At the GGA-PBEsol level, Li2CuPS4 in Pc shows a volume of 18.6 Å³ per atom. At the GGA-PBEsol level, Au2CuSn in Fm-3m (P = 2 GPa) shows a volume of 17.0 Å³ per atom. According to r²SCAN, Y2V2CSi2 in C2/m has a volume of 16.9 Å³ per atom. At the GGA-PBEsol level, Ga2TeSe in Ima2 (-1.5% biaxial strain in the (001) plane) shows a volume of 23.8 Å³ per atom. At the rev-vdW-DF2 level, AgSbS2 in Pnma shows a volume of 23.4 Å³ per atom. When AgSbS2 (C2/c) is measured, the volume is 23.17 Å³/atom (diffraction). According to HSE, Sc2CoSnGe in C2/m has a volume of 18.4 Å³ per atom. According to GGA-PBEsol, Al3P2As in P3m1 (P = 4 GPa) has a volume of 20.3 Å³ per atom. According to HSE, Al5SiTe4 in I4/m has a volume of 23.0 Å³ per atom. At the GGA-PBEsol level, Be2Ag4SiGeSe8 in Amm2 shows a volume of 22.2 Å³ per atom. According to PET-OMAD-S (machine-learned potential), BaPtO3 in P63/mmc has a volume of 15.1 Å³ per atom. At the SevenNet-l3i5 (machine-learned potential) level, MnCo7 in Fm-3m (biaxially strained by -1% in the (001) plane) shows a volume of 10.3 Å³ per atom. At the GGA-PBEsol level, BaPbTe2 in P4/mmm shows a volume of 37.9 Å³ per atom. At the PET-OMat-S (machine-learned potential) level, Cs2CdSbH in P21/m shows a volume of 40.5 Å³ per atom. At the HSE06+D3 level, beta-As2Te3 in R-3m (+2.4% uniaxial strain along [0001]) shows a volume of 27.9 Å³ per atom. Experiment gives unstrained As2Te3 (C2/m) a volume of 28.25 Å³/atom (diffraction). At the GGA-PBE level, PrNi3Ge2 in P6/mmm shows a volume of 15.8 Å³ per atom. At the r²SCAN level, ScAgV2O7 in C2 (-1.6% [100] uniaxial strain) shows a volume of 13.7 Å³ per atom.